K₂Rb₃CsAs₂ (space group P3m1), [0001] axis strained uniaxially by +2% / r2SCAN (remark: without LO-TO splitting) / highest zone-center phonon 129 cm⁻¹
HfCdN₂ (space group R3̄m), fixed MgHfN₂ cell / r2SCAN / theoretical smallest direct gap 2.882 eV
magnesium germanium nitride (space group P3m1), [0001] axis strained uniaxially by -2% / r2SCAN / mean transverse strain 0.407 %
KMg4SbBi2 (space group P4/mmm) / r2SCAN (remark: without LO-TO splitting) / highest zone-center phonon 269 cm⁻¹
Y₂O₂IBr (space group C2/m) / HSE06+D3(BJ) / hole mass (harmonic mean over directions) 0.711 m_e / energy of mixing from YOBr and YOI in the R-3m structure -1.700 meV/atom
ordered Cu₃In₀.₅Al₀.₅ (space group P6̄m2) / PET-OMAD-S (machine-learned potential) / elastic constant C44 46.95 GPa / Poisson's ratio (Hill average) 0.334 / longitudinal speed of sound in a polycrystal 4.687 km/s / transverse speed of sound in a polycrystal 2.343 km/s / elastic Debye temperature 334.1 K
PdLaGeO (space group P4/nmm) / HSE06 / theoretical band gap 0.00 eV
Ti₂As₃S (space group P4mm) / r2SCAN / density 5.823 g/cm³ / mean distance to the nearest neighbour 2.620 Å / lattice constant a 3.641 Å / lattice constant c 7.585 Å / mean distance from the Ti site to its 9 nearest neighbours 2.716 Å
Ru6Ge2Si (space group P-6) / PBEsol (remark: doubtful) / phonon-limited resistivity at 300 K 194.7 μΩ cm
MgZnGeSe4 (space group I-4), on the lattice of ZnCdGeSe4 / DSH / theoretical band gap 3.41 eV
W₃Ta (space group Cmcm) / HSE06 / density of states within about 0.2 eV of the Fermi level 0.264 states/eV per atom
TlSrCsCl₆ (space group P312) / evGW@r2SCAN / theoretical band gap 6.06 eV
Al₂CS (space group P4̄m2), under +6.75% shear between [001] and [110] / PBEsol (remark: doubtful: the gap is so narrow that the bands may be crossed or inverted) / theoretical band gap 0.08 eV
CuNiTi₄ (space group P4/mmm) / EAM (force field) (remark: doubtful: it relaxed to a cell whose proportions differ from the given one's by over 8%) / lowest optical phonon at the zone centre (negative if imaginary) 114.3 cm⁻¹
Co₃KCs₂Se₆ (space group C2/m), biaxially strained by -1.2% in the (100) plane / HLE16 / theoretical smallest direct gap 0.778 eV
NiAl (space group Pmmn) / PET-OMAD-S (machine-learned potential) / volume 12.2 Å³ per atom; vs expt.: NiAl (Pm-3m): volume 11.96 Å³/atom (diffraction)
AlCoF₆ (space group R3̄) / PBEsol / density of states within about 0.2 eV of the Fermi level 0.775 states/eV per atom / spin polarisation near the Fermi level -100 % / shear modulus (Hill average) 45.49 GPa / Young's modulus (Hill average) 93.56 GPa / elastic constant C11 81.77 GPa / elastic constant C12 -26.79 GPa
In₃TePS (space group P3m1) / TM / formation energy -0.29 eV per atom
Hf2BSe (space group P63/mmc), on the lattice of Hf2CSe / r2SCAN / theoretical band gap 0.00 eV
boron monosulfide (space group P3̄m1) / PBEsol+D3(BJ) / volume 13.1 Å³ per atom
cadmium metatitanate (space group Cmc2₁) / WC (remark: doubtful: it includes the strain energy of another functional's geometry) / formation energy -2.21 eV per atom; vs expt.: CdTiO3 (R-3): formation enthalpy -1231 kJ/mol (298 K, Barin's thermochemical tables)
Zn₂CdSSe₂ (space group Cm) / r2SCAN / static dielectric constant 9.6
cubic aluminium nitride (space group F4̄3m), [111] axis strained uniaxially by -1.5% / LDA / energy relative to the unstrained cell 3.268 meV/atom / uniaxial stress, positive in tension -6.514 GPa
WMoIrAl (space group F-43m) / PBEsol+DMFT / largest lasting moment of a d shell in the paramagnet 0.078 μB / largest instantaneous moment of a d shell 1.652 μB / mass enhancement of the quasiparticles 1.044
Ni3In (space group P63/mmc) / HSE06 / magnetic moment 0.39 μB per atom
HfTi2Li3 (space group P4/mmm) / r2SCAN+SOC / density of states within about 0.2 eV of the Fermi level 0.608 states/eV per atom / largest spin moment on one atom 0.950 μB / largest orbital moment on one atom, in size 0.072 μB
Zn₃MgSe₂Te₂ (space group P3m1), pressure: 4 GPa / HSE06 / lattice constant a 4.119 Å / lattice constant c 13.74 Å / density 5.209 g/cm³ / mean distance to the nearest neighbour 2.500 Å / shortest distance from Mg to its first shell of neighbours 2.652 Å / longest distance from Mg to its first shell of neighbours 2.716 Å
Hg₃MgS₂Te₂ (space group Pm), biaxially strained by -0.8% in the (001) plane / SevenNet-l3i5 (machine-learned potential) (remark: without LO-TO splitting) / highest zone-center phonon 306 cm⁻¹
GaCd₂CuSe₄ (space group I4̄) / LDA (remark: without LO-TO splitting) / highest zone-center phonon 251 cm⁻¹
Sr₃SSe₂ (space group P3̄m1) / HISS / electron effective mass 0.38 electron masses
Ga₄NP₂As (space group Pmm2) / HSE06 / theoretical band gap 1.01 eV
hcp elemental cadmium, pressure: 1.5 GPa / r2SCAN / phonon-limited resistivity at 300 K 10.6 μΩ cm; vs expt.: Cd (P63/mmc) at ambient pressure: resistivity 7.7 μΩ cm (273 to 373 K)